Y6BiSe5 [C2/m], Te substituting for Se (site 2 of 3), 1 in 15 by r2SCAN+D3(BJ) -> density of states within about 0.4 eV of the Fermi level 0.432 states/eV per atom
KCeSe4 [P4/nbm], (100) surface, 6.3 Å film by DFT-r2SCAN (remark: doubtful: it includes the strain energy of another functional's geometry) -> surface energy 0.49 J/m2
monoclinic Co$_3$Ni$_8$ (100) [C2/m], 3.8 Å film by DFT-HSE06 -> density of states within about 0.2 eV of the Fermi level 0.194 states/eV per atom, spin polarisation near the Fermi level 20.09 %, largest spin moment on one atom 2.272 μB
tetragonal SrIr$_2$Ge$_2$ (100) [I4/mmm], 6.3 Å film by DFT-r2SCAN -> work function 3.90 eV
orthorhombic Co$_5$Ga$_3$ [Cmmm], In at the Ga position (8-fold site), 1 in 12 by DFT-r2SCAN -> lattice constant a 5.720 Å, lattice constant b 8.138 Å, lattice constant c 4.054 Å, mean distance from the doped site to its 8 nearest neighbours 2.571 Å, change in volume per atom 1.890 %
trigonal AlPSiS [P3m1], two-dimensional (2D) nanosheet, 1 layer by PET-OMat-S+D3(BJ) (machine-learned potential) -> cleavage energy 0.33 J/m2
thortveitite-type Ca$_2$As$_2$O$_7$ (110) [C2/m], 5.5 Å film by PBEsol+D3(BJ) (remark: doubtful: the cells may differ in a second way, such as a distortion that only some of them made, so their differences needn't come from the stated change) -> ionization potential 6.57 eV
kesterite Cu$_2$ZnSnS$_4$, Co at the Zn position, 1 in 4 by PBEsol+SOC -> net spin moment of the cell 2.995 μB, largest spin moment on one atom 2.044 μB, largest orbital moment on one atom, in size 0.129 μB
monoclinic In$_4$Ga$_2$AlAs$_7$ [Cm], neutral As vacancy (site 1 of 7), 42-atom cell, from the pure elements by r2SCAN+D3(BJ) (remark: doubtful: it includes the strain energy of another functional's geometry) -> formation energy 2.85 eV
hexagonal BaRuO$_3$ [P6$_3$mc] by PBEsol+SOC (remark: doubtful: the cells may be in different spin or electronic states, so their differences needn't come from the stated change) -> density of states within about 0.4 eV of the Fermi level 0.586 states/eV per atom
orthorhombic Sc$_3$CoAg$_2$ [Cmmm] by DFT-r2SCAN -> volume 18.2 Å³/atom
tetragonal Mo$_2$VO$_6$ (001) [P4$_2$/mnm], 8.3 Å film by AM05 (remark: doubtful: the cell's symmetry or starting geometry may have kept it from a lower structure) -> work function 4.36 eV
hexagonal LaZrNi$_4$Ga$_2$ [P$\bar{6}$m2], Fe at the Ni position (10-fold site), 6.25% Fe by WC -> density of states within about 0.4 eV of the Fermi level 0.716 states/eV per atom
orthorhombic CdZn$_2$S$_2$Te [Imm2] by DFT-r2SCAN -> formation energy -0.76 eV/atom
rhombohedral Hf$_3$Zr$_4$TaN$_8$ [R$\bar{3}$m], Ti at the Zr position (site 1 of 2), 1 in 8 by DFT-r2SCAN -> lattice constant a 6.388 Å, lattice constant c 15.70 Å, mean distance from the doped site to its 6 nearest neighbours 2.259 Å, change in volume per atom -1.072 %
tetragonal Sc$_4$Zr (110) [I4/m], 10.1 Å film by DFT-HSE06 -> theoretical band gap 0.00 eV
tetragonal Fe$_2$NiP (100) [I$\bar{4}$], 8.9 Å film by DFT (LDA) (remark: doubtful: it includes the strain energy of another functional's geometry) -> surface energy 2.90 J/m2
orthorhombic CaIr$_2$B$_2$ (010) [Fddd], 9.2 Å film by DFT-r2SCAN -> mean distance to the nearest neighbour 2.201 Å, distance between the film's outermost nuclei 7.740 Å, shortest distance between two atoms 1.969 Å
monoclinic Ti$_5$Ni$_5$Ge$_6$ [Pm], neutral Ti antisite on the Ni site (site 4 of 4), 32-atom cell, from the pure elements by PET-OMat-S (machine-learned potential) -> formation energy -0.77 eV
monoclinic LaZnF$_5$ [C2/c] by DFT-HSE06 -> theoretical widest gap near the Fermi level 7.563 eV, theoretical gap between filled and empty levels 7.563 eV
tetragonal Hf$_2$As [P4/nmm] by DFT (LDA) -> volume 18.2 Å³/atom
orthorhombic TaSe$_2$ [Cmce], two-dimensional (2D) nanosheet, 1 layer by TM -> work function 5.44 eV [experiment: TaSe2 (P63/mmc): work function = 5.5 eV (film, 4 layers, in-situ ultraviolet photoemission)]
B2 CoAl [Pm-3m], Au substituting for Al, 1 in 16 by DFT (LDA) (remark: doubtful: it includes the strain energy of another functional's geometry) -> substitution energy 2.32 eV
Ni2Mo3O8 [P63mc], Sb substituting for Ni (6-fold site), 1 in 4 by DFT-PBEsol -> net spin moment of the cell 5 μB